DFT results

| Crystal | Space group | System | Functional | Result | measured |
|---|---|---|---|---|---|
| monoclinic Bi9Sb | Cm, no. 8 | - | r²SCAN+rVV10 | single-crystal elastic constant C46 -3.5 GPa | - |
| rhombohedral Bi2Li2Na2Sr | R-3m, no. 166 | - | r²SCAN+rVV10 | shortest Li–Bi distance 2.86 Å; shortest Na–Li distance 3.25 Å; shortest Sr–Bi distance 3.55 Å | - |
| tetragonal ordered LiBr0.5Cl0.5 | P-4m2, no. 115 | - | DFT (r2SCAN) | electron DOS mass mde 0.49 m₀; 300 K effective density of conduction-band states NC 8.5e+18 cm^-3; ΔE to next CB 0.64 eV; hole effective mass 1.9 m₀; valence band DOS mass 12 m₀; hole effective density of states (Nv) at room temperature 1.1e+21 cm^-3 | - |
| cubic LaPt4Si12 | Im-3, no. 204 | - | DFT (r2SCAN) | ε2 at 3 eV excluding the intraband (Drude) term 17; ε2 at 5 eV excluding the intraband (Drude) term 9.5 | - |
| trigonal AgCu2NaSe2 | P-3m1, no. 164 | - | DFT (r2SCAN) | mean Bader atomic volume of sodium 9.5 Å^3; mean Bader atomic volume of silver 17.9 Å^3; mean Bader atomic volume of copper 14.4 Å^3; mean Bader atomic volume of selenium 28.3 Å^3 | - |
| orthorhombic Cs8Sb2Te | Immm, no. 71 | - | r²SCAN+rVV10 | electron band mass 0.34 m₀ | - |
| NbSnSb | Fmmm | 119Sn Mössbauer spectrum | DFT (r2SCAN) | Sn isomer shift δ (vs. CaSnO3 or SnO2) 2.06 mm/s; quadrupole splitting (QS) at the Sn site 1.57 mm/s; Sn-site Vzz -17.4 ×10²¹ V/m²; EFG asymmetry parameter η at the Sn site 0.75 | - |
| trigonal Cl6KNaOs | P312, no. 149 | - | r²SCAN+rVV10 | electron band mass 15.00 m₀ | - |
| tetragonal La2MgNi3Sb4 | P-4m2, no. 115 | - | DFT (r2SCAN) | Mg NQCC (absolute value) 1.71 MHz; highest nuclear quadrupole resonance frequency of magnesium 0.513 MHz | - |
| CeTh3S8 | I4/mmm | - | DFT (r2SCAN) | shortest Ce–S distance 2.86 Å; shortest Th–S distance 2.89 Å | - |
| CsTaWO6 | Imma | - | DFT (r2SCAN) | computed direct gap Eg^dir 3.36 eV; bandgap calculated with spin–orbit coupling (SOC) 3.13 eV | CsTaWO6 (alloy, Fd-3m): band gap 3.5 eV (diffuse reflectance) |
| monoclinic Ge2Ti8V | C2/m, no. 12 | - | DFT (r2SCAN) | modulus of rigidity (G) 47.6 GPa; Young's modulus 125 GPa; ν 0.32; calculated density 5.24 g cm⁻³; bulk modulus −V(∂P/∂V) 113 GPa; AU 1.5 | - |
| monoclinic AlSe2TeY4 | P2/m, no. 10 | - | r²SCAN+rVV10 | ε2 at 3 eV excluding the intraband (Drude) term 5.8; ε2 at 5 eV excluding the intraband (Drude) term 7.1 | - |
| monoclinic BiSb3Te6 | Cm, no. 8 | - | r²SCAN+rVV10 | single-crystal elastic constant C46 9.6 GPa | - |
| monoclinic Co4Hf5 | C2/m, no. 12 | - | DFT (r2SCAN) | bandgap calculated with spin–orbit coupling (SOC) 0.00 eV | - |
| tetragonal La4OZn2 | I4/mmm, no. 139 | - | DFT (r2SCAN) | L* (CIELAB colour) 82; CIE 1976 a* coordinate -5; b* coordinate in CIELAB colour space 3; chroma in the CIE L*a*b* colour space 6 | - |